First-principles data

LDA gives aluminum nitride (F-43m) (pressure: 3 GPa) an average volume per atom of 10.0 Å^3/atom. In the lab, AlN (P63mc) at ambient pressure shows a volume of 10.43 Å³/atom (diffraction).
optB88-vdW predicts that Pd3AgSn2Sb6 (R-3) has a N(E) within ~0.4 eV of E_F of 0.504 states/eV per atom.
PET-OMAD-S (machine-learned potential) predicts that Sr3LaAg4 (R-3m) has an arithmetic mean of the Voigt and Reuss shear moduli of 16.66 GPa, an E_VRH of 43.32 GPa, a single-crystal elastic constant C11 of 60.20 GPa, a single-crystal elastic constant C12 of 25.78 GPa, a single-crystal elastic constant C13 of 23.49 GPa and a single-crystal elastic constant C33 of 59.28 GPa.
rev-vdW-DF2 predicts that chromium silicon telluride (R-3) has a formation energy from the elements of -0.13 eV atom⁻¹.
optB88-vdW predicts that Hf3C2 (P-3m1) has a N(E) within ~0.2 eV of E_F of 0.511 states/eV per atom.
r2SCAN gives Sr2HfTiO6 (I4/m) (+3% shear deformation between [001] and [110]) an average electron effective mass of 0.80 mₑ.
MS0 gives LiNbRhIn (F-43m) a formation energy from the elements of -0.48 eV atom⁻¹.
M08-HX gives Sr2TeSe2 (I4/mmm) (pressure: 1 GPa) a calculated band gap of 3.87 eV.
CHGNet 0.3.0 (machine-learned potential) predicts that Co2Ni9As (P4/mmm) (biaxially strained by -0.8% in the (001) plane) has an energy difference ΔE with respect to the unstrained lattice of 0.609 meV per atom and an average of the two in-plane principal stresses (tension taken as positive) of -1.151 GPa.
PET-OMat-S (machine-learned potential) gives Mg2Sc2Au (I4/mmm) a formation energy from the elements of -0.33 eV atom⁻¹.
PET-MAD-S 1.6 (machine-learned potential) predicts that Ta4SnC2Se (P-6m2) (+3% uniaxial strain along [1-100]) has an average volume per atom of 15.4 Å^3/atom.
r2SCAN predicts that Ti2SiC (P63/mmc) has an average volume per atom of 12.9 Å^3/atom.
HSEsol gives LuAlH6 (R-3m) (constrained to the NdAlH6 lattice) a calculated band gap of 2.70 eV.
HSE06 gives Nb2Ni (Fmmm) (remark: without LO-TO splitting) a top zone-centre optical mode of 230 cm-1.
r2SCAN predicts that TiPdAu (I4mm) (uniaxially strained by -3% along [110], zero transverse strain) (remark: doubtful) has an energy difference ΔE with respect to the unstrained lattice of 15.79 meV per atom.
MACE-MPA-0 (machine-learned potential) predicts that Nb3W3Mo2 (Cmm2) has an arithmetic mean of the Voigt and Reuss shear moduli of 86.23 GPa, an E_VRH of 234.4 GPa, a ν_VRH of 0.359, an isotropic aggregate V_P of 5.551 km/s, a polycrystalline shear wave velocity of 2.603 km/s and a Debye temperature from elastic wave velocities of 341.5 K.
HSE06+D3(BJ) gives copper(I) dicyanamide (Cmcm) (+1.2% shear deformation between [001] and [100]) a calculated minimum direct band gap of 3.604 eV and a median ħω of optical transitions of 6.981 eV.
RS-DDH gives ZnGa2S2TeSe (P1) (uniaxially strained by +1.6% along [001], zero transverse strain) an onset of the high-absorption region (α ≥ 10/μm) of 3.131 eV, a reflectivity R(λ = 589 nm) of 22.31 %, a refractive index at a wavelength of 589 nm of 2.791, an absorption index k at 589 nm of 0.000, a refractive index at a wavelength of 193 nm of 2.451 and an absorption index k at 193 nm of 2.080.
rev-vdW-DF2 gives N (P-1) (+1.5% uniaxial strain along [010], other dimensions held) an average electron effective mass of 1.37 mₑ.
PBEsol gives silica (P2_12_12_1) (biaxially strained by -0.5% in the (001) plane) an average volume per atom of 14.8 Å^3/atom. When unstrained SiO2 (P212121) is measured, the volume is 15.57 Å³/atom (diffraction).
PET-OMat-S (machine-learned potential) gives Nb6Mg3Ag (Amm2) an arithmetic mean of the Voigt and Reuss shear moduli of 39.69 GPa, an E_VRH of 104.0 GPa, a ν_VRH of 0.310, an isotropic aggregate V_P of 4.752 km/s, a polycrystalline shear wave velocity of 2.491 km/s and a Debye temperature from elastic wave velocities of 310.0 K.
PET-MAD-S 1.6 (machine-learned potential) predicts that Rb2InAuH6 (I4/mmm) has an incompressibility of 31 GPa.
PBEsol gives NaP3O4Br2 (Amm2) a softest optical mode frequency at q = 0 (negative if unstable) of -359.8 cm-1, a relative permittivity ε_r (electronic contribution, averaged over directions) of 7.544 and a n_avg (long-wavelength limit, mean over directions) of 2.747.
r2SCAN predicts that Cu3TeF8 (C222) (constrained to the Ag3TeF8 lattice) has a maximum local spin moment of 0.404 μB.